First-principles data

Calculations on AlSb (F-43m) with PBE+D3(BJ) yield an empirical Vickers hardness estimate of 4.453 GPa, a speed of sound (longitudinal, polycrystalline) of 4.697 km s⁻¹, a S-wave velocity of the polycrystalline material of 2.632 km s⁻¹ and a Debye temperature from elastic constants of 283.8 K. Measurements on AlSb (F-43m) find a microindentation hardness of 400 kgf/mm² (zinc blende, 20 g load, PMT-3 microhardness tester), a longitudinal speed of sound of 4.85 km/s (298 K), a transverse speed of sound of 2.84 km/s and a Debye temperature of 292 K (zincblende, 300 K).

With rev-vdW-DF2, we obtain for a sheet of B2CTe (two layers, turned 180°, B over B) a lattice parameter a of 3.070 Å, a mean NN distance of 1.801 Å, a z_max − z_min of the atomic positions of 9.436 Å and a center-to-center interlayer distance of 6.321 Å.

Calculations on a 2D sheet of Bi2SeTe2 with vdW-DF-cx yield a valence band maximum below the vacuum level of 5.45 eV.

Calculations on ZrTiTa2W2 (Pmma, No. 51) (superlattice period 1 + 1) with PET-OMAD-S (machine-learned potential) yield a bulk elastic modulus of 186 GPa.

Calculations on Pb5SnSe6 (C2/m, No. 12) with r2SCAN yield an average distance from Se to its 6 nearest neighbors of 3.078 Å.

Calculations on Sc2TaNbO8 (Cmmm, No. 65) (superlattice period 2 + 2) with PBE yield an effective mass of electrons of 0.98 mₑ.

With AM05, we obtain for zinc-blende InSb (F-43m) (remark: doubtful) a Hill-averaged shear modulus G_H of 21.01 GPa, a VRH-averaged elastic modulus E of 53.95 GPa, an elastic stiffness constant C11 of 60.82 GPa, an elastic stiffness constant C12 of 31.92 GPa, an elastic stiffness constant C44 of 27.00 GPa and a VRH Poisson's ratio of 0.284. Experiment gives InSb (F-43m) a shear modulus of 22.1 GPa (isotropic average of measured elastic constants), a Young's modulus of 61.9 GPa (zincblende, isotropic polycrystal average), a C11 of 67 GPa (single crystal, 298 K), a C12 of 36.5 GPa (300 K), a C44 of 30.2 GPa (single crystal, 300 K) and a Poisson's ratio of 0.298 (isotropic average of measured elastic constants).

Calculations on SrTiO3 (P4mm) with revTPSS (remark: doubtful) yield a hole effective mass m_h* harmonically averaged over directions of 1.162 mₑ.

Calculations on a 2D sheet of GaS with HSE06@PBE yield an E_vac − E_CBM of 3.48 eV.

Calculations on PdPtSi2 (P2_1/m, No. 11) (superlattice period 1 + 1) with MACE-MPA-0 (machine-learned potential) yield a formation energy from the elements of -0.63 eV atom⁻¹.

Calculations on a 2D sheet of Bi2SSe2 (bilayer, 0° twist, Se atop Bi) with PBE+D3(BJ) yield an E_vac − E_CBM of 5.01 eV.

Calculations on TiWCo4Al2 (P4/mmm, No. 123) (superlattice period 1 + 1) with PBE yield a formation energy from the elements of -0.34 eV atom⁻¹.

Calculations on Al2Ga2PAs2Sb (Cm) (2 + 2 superlattice) with r2SCAN yield a formation energy from the elements of -0.44 eV atom⁻¹.

Calculations on NaBiTeSe (P3m1, No. 156) (superlattice period 2 + 2) with PBE yield a cell volume per atom of 38.7 A^3/atom.

With PBEsol, we obtain for BaAl4 (I4/mmm, No. 139) a cell volume per atom of 22.9 A^3/atom.

With PBE+D3(BJ), we obtain for a 2D sheet of NbNI (bilayer, 0° twist, I atop Nb) a density of states within about 0.2 eV of the Fermi energy of 0.560 states/eV per atom and a bilayer binding energy of 0.496 J m-2.

Calculations on CoNiSi2Ge2 (R3m) (4 + 4 superlattice) with PBEsol yield a formation energy from the elements of -0.37 eV atom⁻¹.

Calculations on HfNbCN (R3m, No. 160) with r2SCAN (remark: doubtful: it includes the strain energy of another functional's geometry) yield a formation energy from the elements of -1.32 eV atom⁻¹.

Calculations on Nb2Mo4IrPt (Pm, No. 6) with LDA yield a density of states within about 0.4 eV of the Fermi energy of 1.040 states/eV per atom.

With PBE, we obtain for LaLuY2O6 (P3m1, No. 156) (superlattice period 1 + 1) a density of 6.877 g/cm^3, a mean NN distance of 2.305 Å, a lattice parameter a of 3.718 Å, a c of 11.86 Å, an average distance from La to its 7 nearest neighbors of 2.486 Å and an average distance from Lu to its 7 nearest neighbors of 2.359 Å.

With PBEsol, we obtain for ordered Hf0.5Zr0.5N (C2/m, No. 12) a density of states within about 0.4 eV of the Fermi energy of 0.318 states/eV per atom.

With PBE, we obtain for PdNiSi2 (Pmn2_1, No. 31) a cell volume per atom of 13.7 A^3/atom.

With PBE+D3(BJ), we obtain for a 2D sheet of ordered GaSe0.5S0.5 (two monolayers stacked with a 180° twist, sulfur above gallium) a lattice parameter a of 3.691 Å, a mean NN distance of 2.419 Å, a z_max − z_min of the atomic positions of 12.64 Å and a center-to-center interlayer distance of 7.891 Å.

With PBEsol, we obtain for CaSb2 (Cmcm, No. 63) a cell volume per atom of 27.2 A^3/atom.